Calculated properties

compound; space group; system; functional; V/N [Å³/atom]; observed
BaAlSnH; #156; -; r2SCAN+rVV10; 24.1; -
RbI4; #14; no spin; r2SCAN+rVV10; 46.6; -
1T-HfS2; P-3m1; -; r2SCAN+rVV10; 22.4; -
ZrPd; #63; -; r²SCAN; 19.0; -
NaMgH3; Pnma; -; r²SCAN; 11.0; volume 11.39 Å³/atom (diffraction)
CaRuZnH6; F-43m; -; PBEsol; 8.5; -
Bi2Sn3Se6; #63; -; r²SCAN; 28.9; -
CsRhP; #129; -; vdW-DF3-opt2; 30.4; -